DFT results

Within r2SCAN+rVV10, Ba8CuIn2(201) surface in #12 is found to have an E_vac − E_F of 2.4 eV.

As measured, LaLuO3 (Pnma) has a static permittivity of 22 (perovskite, single crystal). LaLuO3 in Pnma was studied in r²SCAN, where its low-frequency dielectric constant equals 32.

HgSn2As2 in #166 was studied in r2SCAN+rVV10, where its cell volume per atom equals 25 Å³/atom.

Within r2SCAN+rVV10, the (102) surface of Al2SnTe in I-42d is found to have an E_surf of 0.7 J/m².

BaAu2SiSe4 in #20 (carriers: electrons) was studied in HSE06 with spin-orbit coupling where it matters, over all directions, where its electron band mass equals 0.32 m_e.

Na2LiMn(CO3)(PO4) in #1 was studied in r2SCAN+U, where its bulk modulus B_0 equals 56 GPa.

spinel MgAl2S4 was studied in r²SCAN, where its bulk modulus B_0 equals 87 GPa.

Within ensemble Monte Carlo (on r2SCAN's valleys corrected by HSE06), Ag2HgSiTe3Se in #8 (remark: with imaginary phonons left out) is found to have a percentage fall in electron velocity from its maximum on doubling the field of 5 %, a maximum of the electron velocity–field curve of 0.68 10⁷ cm/s, an electric field to reach 90% of the maximum electron drift velocity of 12 kV/cm, a μ_e along the field (Monte Carlo) of 830 cm²/(V s), an ensemble-averaged electron energy at a field strength of 20 kV/cm of 0.118 eV and a transient electron drift velocity averaged over the initial 50 nm at 20 kV/cm of 0.86 10⁷ cm/s.

Sc6TeO12 in #148 (temperature: 300, mass of: Te, mass: 183.8) was studied in Boltzmann equation in r2SCAN, with Te's mass set to 183.8, where its average lattice thermal conductivity at 300 K (BTE, r2SCAN) with the atomic mass of one element changed equals 7.58 W m⁻¹ K⁻¹, its phonon thermal conductivity κ_ph in the highest-κ direction at 300 K, from the Boltzmann equation with r2SCAN and a modified mass for one element equals 8.80 W m⁻¹ K⁻¹, its lowest directional κ_L at 300 K (r2SCAN, phonon BTE, mass of one element altered) equals 6.97 W m⁻¹ K⁻¹, its κ_lat anisotropy ratio (max/min) at 300 K from the r2SCAN phonon BTE with mass substitution on a single element equals 1.26, its r2SCAN BTE isotope-pure κ_ph at T = 300 K, averaged over directions, with one element assigned a different mass equals 7.61 W m⁻¹ K⁻¹ and its mean relative phonon linewidth at 300 K (BTE, r2SCAN, one element's mass changed) equals 1.90 %.

Experiment gives Li2TiO3 (C2/c) a volume of 8.86 Å³/atom (diffraction). Li2TiO3 in #12 was studied in r²SCAN, where its cell volume per atom equals 9 Å³/atom.

Within r2SCAN+rVV10, Ba4BiSbO(107) surface in #107 is found to have an E_surf of 0.7 J/m².

BaMnTe2(101) surface in #62 was studied in r2SCAN+rVV10, where its E_surf equals 0.4 J/m².

LaZnSbO in P4/nmm was studied in HSE06, where its calculated smallest valence-to-conduction band separation at the same k-point equals 0.59 eV and its calculated band gap including spin-orbit coupling equals 0.35 eV.

Within HSE06, zinc-blende GeSi (temperature: 800) is found to have a c-axis κ_l at T = 800 K obtained by solving the BTE at the HSE06 level of 45.81 W m⁻¹ K⁻¹.

Within r2SCAN+rVV10, Gd4Te7 in #3 is found to have a largest atomic magnetic moment of 7.06 μ_B, a saturation magnetisation μ_0M_s of 0.00 T and a lowest energy among non-FM spin configurations, referenced to FM of -3 meV per magnetic atom.

ScZr4N4 in #87 was studied in r²SCAN, where its Fermi velocity (RMS average) equals 4.65 10⁵ m/s, its intraband plasma frequency for a-axis polarisation equals 3.53 eV, its unscreened plasma frequency along b equals 3.53 eV and its unscreened plasma frequency along c equals 4.77 eV.

Within r²SCAN, Fe3Ni(111) surface in #65 is found to have an E_surf of 2.5 J/m².

ScNi4Zn in #216 was studied in r²SCAN, where its E_p,mid/E_p,max of the three principal plasma energies equals 1, its solar absorptance α_s (flat surface) equals 35 %, its daylight transmittance at a film thickness of 10 nm equals 29 %, its plasmonic FOM (−Re ε/Im ε) at 633 nm equals 0.92, its reflectivity R(λ = 633 nm) equals 72 % and its reflectance contrast between polarisations at 633 nm equals 0 points.

Within PBEsol, CaY2O2 in #139 is found to have a bulk modulus B_0 of 42 GPa.

Within PBEsol, Sc3AlC4 in #71 is found to have an elastic shear modulus of 134 GPa and a Young's modulus of 320 GPa.

Within r²SCAN, RaVS3(010) surface in #36 is found to have an E_surf of 0.4 J/m².

CoNiSi in Pnma was studied in r2SCAN, Reuss's bound at 300 K, where its Reuss bulk modulus K_R at 300 K (r2SCAN) equals 197.1 GPa.

Within r²SCAN, RbNa2NbO4(101) surface in #121 (remark: perhaps lowered by a distortion) is found to have an E_surf of 0.8 J/m².

Sc4As3S(201) surface in #65 was studied in r²SCAN, where its E_vac − E_F equals 3.7 eV.

When K2Cu2ThS4 (C2/m) is measured, the band gap is 2.17 eV (optical measurement). K2Cu2ThS4 in #12 was studied in DD-r2SCANH with spin-orbit coupling, where its calculated band gap equals 2.5 eV.

Within strained cells' levels (r2SCAN, without spin-orbit coupling), RbLaS4 in #125 (temperature: 900, bands: hse06, carriers: holes, doping: 19) is found to have a hole deformation potential Ξ_h of 2.1 eV.

MgMnF5 in #2 was studied in r2SCAN+U, with HSE06's ε∞, where its highest optical phonon frequency for q → 0 including the nonanalytic term equals 760 cm^-1 and its static birefringence equals 0.47.

Within r²SCAN, Sc4PSe3 in #65 is found to have a cell volume per atom of 20 Å³/atom.

Ni3Pd4 in #166 was studied in r²SCAN, where its formation enthalpy equals 0.0 eV atom⁻¹.

Experiment gives YB6 (Pm-3m) a density of 3.72 g/cm³ (cubic, theoretical density). YB6 in #221 was studied in r²SCAN, where its calculated density equals 3.73 g/cm3, its E_compound − E_competing phases equals 13 meV per atom, its cohesive energy of the solid equals 6.36 eV atom⁻¹ and its total density of states (TDOS) at E_F equals 0.11 per eV per atom.

AuCu3-type YIn3 was studied in r2SCAN with the coupling to phonons, where its linear specific heat coefficient γ_el (r2SCAN, incl. any SOC correction) equals 7.41 mJ/(mol K²).

Al4C2SeS in I-4 was studied in phonons at Γ and the response to a field (r2SCAN), where its low-frequency dielectric constant used as input to AMSET equals 10.3 and its effective polar phonon energy equals 66 meV.